Nb2SrBa3O9 [P-3m1, #164] | r²SCAN | calculated largest eigenvalue gap in the neighborhood of the Fermi level 3.332 eV | calculated energy of the lowest unoccupied state relative to the highest occupied state 3.332 eV
ordered W0.5Mo0.5Te2 [P-6m2, #187] | RPBE | calculated largest eigenvalue gap in the neighborhood of the Fermi level 0.863 eV | calculated energy of the lowest unoccupied state relative to the highest occupied state 0.863 eV
beta-silicon nitride [P63/m, #176], neutral vacant N site (Va_N) (site 2 of 2), 28 atoms/cell | PBE | calculated largest eigenvalue gap in the neighborhood of the Fermi level 2.246 eV | calculated energy of the lowest unoccupied state relative to the highest occupied state 0.000 eV; vs experiment: undoped Si3N4 (amorphous): band gap = 5.0 eV (stoichiometric)
WMo3S8 [Pmm2] | HSE06@PBE | calculated largest eigenvalue gap in the neighborhood of the Fermi level 1.294 eV | calculated energy of the lowest unoccupied state relative to the highest occupied state 1.294 eV
In3AgNa2S6 [C2/m, #12] | r2SCANh | calculated largest eigenvalue gap in the neighborhood of the Fermi level 1.870 eV | calculated energy of the lowest unoccupied state relative to the highest occupied state 1.870 eV
ordered GaTe0.5Se0.5 [R3m, #160], -1% biaxial strain in the (0001) plane, indexed on the ordered cell | PBEsol+D3(BJ) | calculated largest eigenvalue gap in the neighborhood of the Fermi level 0.356 eV | calculated energy of the lowest unoccupied state relative to the highest occupied state 0.356 eV; vs experiment: GaTe0.5Se0.5 (alloy, monoclinic, C2/m): band gap = 1.8 eV (nanostructure, photoluminescence)
double perovskite AlLiNa2H6, Zn replacing Li (Zn_Li), site fraction 1/4 | PBE | calculated largest eigenvalue gap in the neighborhood of the Fermi level 1.724 eV | calculated energy of the lowest unoccupied state relative to the highest occupied state 0.000 eV
cubic La2O3 [Ia-3], Lu substituting for La (site 2 of 2), 1 in 16 | PBEsol | calculated largest eigenvalue gap in the neighborhood of the Fermi level 3.222 eV | calculated energy of the lowest unoccupied state relative to the highest occupied state 3.222 eV; vs experiment: La2O3 (C-form, Ia-3): optical gap = 5.6 eV (film, onset of strong absorption, UV absorption edge)
rock-salt MgS [Fm-3m], As substituting for S, 6.25% As | LDA | calculated largest eigenvalue gap in the neighborhood of the Fermi level 1.966 eV | calculated energy of the lowest unoccupied state relative to the highest occupied state 0.000 eV
AlPO4 [I-4], Si substituting for Al, under -1.5% of biaxial strain in the (001) plane, 20% Si | AM05 | calculated largest eigenvalue gap in the neighborhood of the Fermi level 5.713 eV | calculated energy of the lowest unoccupied state relative to the highest occupied state 0.000 eV; vs experiment: undoped AlPO4 (phase not stated): optical gap = 8.1 eV
ordered Hf0.5Ti0.5O2 [Pmc21, #26], neutral vacant Ti site (Va_Ti), 24 atoms/cell | PBE0 (remark: doubtful) | calculated largest eigenvalue gap in the neighborhood of the Fermi level 2.701 eV; vs experiment: Hf0.5Ti0.5O2 (orthorhombic, Pbcn): optical gap = 3.42 eV (nanostructure, nanocrystalline sputtered film, allowed indirect transition, optical transmission)
Cd2Mn3O8 [P63mc], N substituting for O (next to 3 Mn), 1 in 16 | PBEsol+U (remark: doubtful) | calculated largest eigenvalue gap in the neighborhood of the Fermi level 0.583 eV | calculated energy of the lowest unoccupied state relative to the highest occupied state 0.000 eV
stishovite (silica) [P42/mnm, #136], N replacing O (N_O), site fraction 1/16 | HSE06@PBE | calculated largest eigenvalue gap in the neighborhood of the Fermi level 4.486 eV | calculated energy of the lowest unoccupied state relative to the highest occupied state 2.796 eV | total magnetization of the cell 1 Bohr magnetons | highest spin moment of any atom 0.288 Bohr magnetons; vs experiment: undoped SiO2 (P42/mnm): optical gap = 8.75 eV (single crystal, 290 K, optical absorption threshold)
cubic perovskite potassium magnesium fluoride, Na replacing K (Na_K), site fraction 1/7 | PBE0@PBE | calculated largest eigenvalue gap in the neighborhood of the Fermi level 10.20 eV | calculated energy of the lowest unoccupied state relative to the highest occupied state 10.20 eV
ordered RbCl0.5I0.5 [P4/mmm, #123], Te replacing Cl (Te_Cl), site fraction 1/8 | PBEsol | calculated largest eigenvalue gap in the neighborhood of the Fermi level 2.523 eV | calculated energy of the lowest unoccupied state relative to the highest occupied state 0.609 eV
ScInAl2O6 [R3], Ti substituting for Sc, 1 in 4 | PBEsol | calculated largest eigenvalue gap in the neighborhood of the Fermi level 3.570 eV | calculated energy of the lowest unoccupied state relative to the highest occupied state 0.000 eV
Mg2Zn4S3Te3 [Cm], Au substituting for Zn (next to 1 S and 3 Te), 1 in 12 | optB86b-vdW | calculated largest eigenvalue gap in the neighborhood of the Fermi level 0.603 eV | calculated energy of the lowest unoccupied state relative to the highest occupied state 0.000 eV
CuPt-ordered GaP0.5As0.5, Al replacing Ga (Al_Ga) (next to 3 As and 1 P), site fraction 1/14 | vdW-DF2 | calculated largest eigenvalue gap in the neighborhood of the Fermi level 0.704 eV | calculated energy of the lowest unoccupied state relative to the highest occupied state 0.704 eV; vs experiment: undoped GaP0.5As0.5 (alloy, F-43m): band gap = 2.0 eV (300 K)
Cs2SrV4O12 [P4/mmm], neutral V vacancy, 38-atom cell | LAK | calculated largest eigenvalue gap in the neighborhood of the Fermi level 1.823 eV | calculated energy of the lowest unoccupied state relative to the highest occupied state 0.000 eV
gallium niobate [Pmc21, #26], neutral vacant O site (Va_O) (site 2 of 4), 24 atoms/cell | PBEsol | calculated largest eigenvalue gap in the neighborhood of the Fermi level 1.033 eV | calculated energy of the lowest unoccupied state relative to the highest occupied state 0.777 eV
AlGaIn2P4 [P-42m, #111] | PW91 | calculated largest eigenvalue gap in the neighborhood of the Fermi level 1.192 eV | calculated energy of the lowest unoccupied state relative to the highest occupied state 1.192 eV; vs experiment: Al0.25Ga0.25In0.5P (alloy, F-43m): band gap = 2.25 eV (disordered alloy, at direct-indirect crossover composition)
SiGe [P3m1] | SCAN | calculated largest eigenvalue gap in the neighborhood of the Fermi level 0.637 eV | calculated energy of the lowest unoccupied state relative to the highest occupied state 0.637 eV; vs experiment: Si0.5Ge0.5 (alloy, amorphous): optical gap = 1.45 eV (film, hydrogenated a-Si,Ge:H, about 50 at.% Ge, glow discharge, Tauc plot)
Sc2Ge2Te5 [P-3m1, #164], neutral vacant Te site (Va_Te) (next to 3 Sc), 36 atoms/cell | LDA (remark: doubtful: the moment doesn't fit the electron count, so bands are partly filled on this k-mesh) | calculated largest eigenvalue gap in the neighborhood of the Fermi level 0.536 eV | calculated energy of the lowest unoccupied state relative to the highest occupied state 0.000 eV
ordered Cs0.5Rb0.5I [R-3m, #166], neutral vacant Rb site (Va_Rb), 28 atoms/cell | PBEsol0 | calculated largest eigenvalue gap in the neighborhood of the Fermi level 4.595 eV | calculated energy of the lowest unoccupied state relative to the highest occupied state 0.871 eV | highest spin moment of any atom 0.085 Bohr magnetons
BeTe [F-43m], Bi substituting for Te, 1 in 16 | PBEsol | calculated largest eigenvalue gap in the neighborhood of the Fermi level 1.502 eV | calculated energy of the lowest unoccupied state relative to the highest occupied state 0.000 eV; vs experiment: undoped BeTe (F-43m): band gap = 2.8 eV
Al4Ga4P3As5 [Pm, #6], Ge replacing P (Ge_P) (next to 2 Al and 2 Ga), site fraction 1/6 | PBE+D3 | calculated largest eigenvalue gap in the neighborhood of the Fermi level 0.783 eV | calculated energy of the lowest unoccupied state relative to the highest occupied state 0.000 eV
ordered Sn0.75Si0.25S2, freestanding sheet | HSE06@PBE | calculated largest eigenvalue gap in the neighborhood of the Fermi level 2.021 eV | calculated energy of the lowest unoccupied state relative to the highest occupied state 2.021 eV
CdBa3F8 [Pm, #6] | PBE+D3(BJ) | calculated largest eigenvalue gap in the neighborhood of the Fermi level 4.838 eV | calculated energy of the lowest unoccupied state relative to the highest occupied state 4.838 eV
MoWS3Te, Ta replacing W (Ta_W) in a sheet, 25% Ta substitution | LDA (remark: doubtful) | calculated largest eigenvalue gap in the neighborhood of the Fermi level 1.249 eV
Hf3Si3N8 [R3, #146], neutral vacant N site (Va_N) (next to 2 Si), 28 atoms/cell | HSE06@PBE (remark: doubtful) | calculated largest eigenvalue gap in the neighborhood of the Fermi level 0.934 eV
CsCNS [Pnma, #62], B replacing C (B_C), 12.5% B substitution | HSE03 | calculated largest eigenvalue gap in the neighborhood of the Fermi level 3.724 eV | calculated energy of the lowest unoccupied state relative to the highest occupied state 1.392 eV | total magnetization of the cell 1 Bohr magnetons | highest spin moment of any atom 0.446 Bohr magnetons
IGZO [R3m, #160] | HSE06@PBE | calculated largest eigenvalue gap in the neighborhood of the Fermi level 3.104 eV | calculated energy of the lowest unoccupied state relative to the highest occupied state 3.104 eV; vs experiment: InGaZnO4 (R-3m): band gap = 3.5 eV (single crystal)